Simulation summary

With r2SCAN+U, we obtain for AgMnCrO4 (space group Imma, #74) a max. atomic moment of 2.92 μB, a μ_0M_s of 0.88 T and a ferromagnetic stabilization energy relative to the lowest competing magnetic order of 14 meV per magnetic atom. With r²SCAN, we obtain for NiMnSnS4 (space group P2/m) (remark: the magnetic order is undecided) a max. atomic moment of 4.26 μB and a μ_0M_s of 0.27 T. Calculations on Rb2YTiCl6 (space group P-3m1) with r2SCAN+U yield a max. atomic moment of 1.94 μB, a μ_0M_s of 0.00 T and a ferromagnetic stabilization energy relative to the lowest competing magnetic order of -61 meV per magnetic atom. With PBE, we obtain for CuMnS2 (space group I-42d) a max. atomic moment of 3.58 μB, a μ_0M_s of 0.62 T, an abs((N_↑ − N_↓)/(N_↑ + N_↓)) at EF of 100 % and a ferromagnetic stabilization energy relative to the lowest competing magnetic order of 15 meV per magnetic atom. Calculations on LiNiRuF6 (space group R3, #146) with r2SCAN+rVV10 yield a max. atomic moment of 1.69 μB, a μ_0M_s of 0.35 T and a ferromagnetic stabilization energy relative to the lowest competing magnetic order of 1 meV per magnetic atom. With r²SCAN, we obtain for NbMnSi (space group P-62m, #189) a max. atomic moment of 2.82 μB, a μ_0M_s of 0.00 T, an abs((N_↑ − N_↓)/(N_↑ + N_↓)) at EF of 0.0 % and a ferromagnetic stabilization energy relative to the lowest competing magnetic order of -80 meV per magnetic atom. Calculations on CsCoAlO4 (space group Pna21, #33) with r²SCAN yield a max. atomic moment of 2.99 μB, a μ_0M_s of 0.00 T and a ferromagnetic stabilization energy relative to the lowest competing magnetic order of -41 meV per magnetic atom. With r²SCAN, we obtain for Cr2SbAsO6 (space group R3, #146) a max. atomic moment of 2.33 μB, a μ_0M_s of 0.00 T and a ferromagnetic stabilization energy relative to the lowest competing magnetic order of -96 meV per magnetic atom. With r²SCAN, we obtain for NaSrCu2F7 (space group C2/c, #15) a max. atomic moment of 0.76 μB, a μ_0M_s of 0.00 T and a ferromagnetic stabilization energy relative to the lowest competing magnetic order of -10 meV per magnetic atom. Calculations on UNiSi3 (space group Cmmm, #65) with r²SCAN yield a max. atomic moment of 2.15 μB, a μ_0M_s of 0.00 T, an abs((N_↑ − N_↓)/(N_↑ + N_↓)) at EF of 0.0 % and a ferromagnetic stabilization energy relative to the lowest competing magnetic order of -42 meV per magnetic atom. Calculations on GdC3 (space group Immm, #71) with r²SCAN (remark: the magnetic order is undecided) yield a max. atomic moment of 6.91 μB, a μ_0M_s of 0.00 T, an abs((N_↑ − N_↓)/(N_↑ + N_↓)) at EF of 0.0 % and a ferromagnetic stabilization energy relative to the lowest competing magnetic order of -4 meV per magnetic atom. With r2SCAN+U, we obtain for Cs3Co2O5 (space group Cm) (remark: the magnetic order is undecided) a max. atomic moment of 2.87 μB, a μ_0M_s of 0.05 T and a ferromagnetic stabilization energy relative to the lowest competing magnetic order of -290 meV per magnetic atom. With r²SCAN, we obtain for LuFe2B2 (space group I4/mmm, #139) a max. atomic moment of 1.89 μB, a μ_0M_s of 0.71 T, an abs((N_↑ − N_↓)/(N_↑ + N_↓)) at EF of 28 % and a ferromagnetic stabilization energy relative to the lowest competing magnetic order of 6 meV per magnetic atom. Calculations on LiCrO2 (space group R3m) with r2SCAN+rVV10 yield a max. atomic moment of 2.36 μB, a μ_0M_s of 0.00 T and a ferromagnetic stabilization energy relative to the lowest competing magnetic order of -79 meV per magnetic atom. Experiment gives LiCrO2 (R-3m) an ordered moment of 2.68 μB (for Cr, give or take 0.13). With r²SCAN, we obtain for Cs2Co2O5 (space group P-3c1, #165) a max. atomic moment of 2.64 μB, a μ_0M_s of 0.00 T and a ferromagnetic stabilization energy relative to the lowest competing magnetic order of -526.9 meV per magnetic atom. With r²SCAN, we obtain for Ti2VAl (space group Fm-3m) a max. atomic moment of 1.95 μB, a μ_0M_s of 0.32 T, an abs((N_↑ − N_↓)/(N_↑ + N_↓)) at EF of 30 % and a ferromagnetic stabilization energy relative to the lowest competing magnetic order of 146 meV per magnetic atom. With PBE, we obtain for Mn3W2O12 (space group P-3) a max. atomic moment of 2.30 μB, a μ_0M_s of 0.17 T and a ferromagnetic stabilization energy relative to the lowest competing magnetic order of -32 meV per magnetic atom. With r²SCAN, we obtain for Ce3Cr2N6 (space group I4/mmm, #139) a max. atomic moment of 1.52 μB, a μ_0M_s of 0.00 T, an abs((N_↑ − N_↓)/(N_↑ + N_↓)) at EF of 0.0 % and a ferromagnetic stabilization energy relative to the lowest competing magnetic order of -1 meV per magnetic atom. Calculations on MnFeCo2P4 (space group Pmc21, #26) with r²SCAN yield a max. atomic moment of 1.75 μB, a μ_0M_s of 0.17 T, an abs((N_↑ − N_↓)/(N_↑ + N_↓)) at EF of 48 % and a ferromagnetic stabilization energy relative to the lowest competing magnetic order of 29 meV per magnetic atom. Calculations on SrCrTeO6 (space group C2, #5) with r2SCAN+U yield a max. atomic moment of 1.68 μB, a μ_0M_s of 0.00 T and a ferromagnetic stabilization energy relative to the lowest competing magnetic order of -2 meV per magnetic atom. Calculations on Cu3O4 (space group P21/c, #14) with r2SCAN+rVV10 yield a max. atomic moment of 0.22 μB, a μ_0M_s of 0.13 T, an abs((N_↑ − N_↓)/(N_↑ + N_↓)) at EF of 56 % and a ferromagnetic stabilization energy relative to the lowest competing magnetic order of 10 meV per magnetic atom. With r²SCAN, we obtain for spinel Co3S4 a max. atomic moment of 2.00 μB, a μ_0M_s of 0.00 T and a ferromagnetic stabilization energy relative to the lowest competing magnetic order of -128 meV per magnetic atom. With r2SCAN+U, we obtain for Pb2NiWO6 (space group Fm-3m, #225) a max. atomic moment of 1.72 μB, a μ_0M_s of 0.00 T and a ferromagnetic stabilization energy relative to the lowest competing magnetic order of -13 meV per magnetic atom. With r²SCAN, we obtain for Y6Fe16Co7 (space group Fm-3m) a max. atomic moment of 2.95 μB, a μ_0M_s of 1.34 T, an abs((N_↑ − N_↓)/(N_↑ + N_↓)) at EF of 46 % and a ferromagnetic stabilization energy relative to the lowest competing magnetic order of 69 meV per magnetic atom.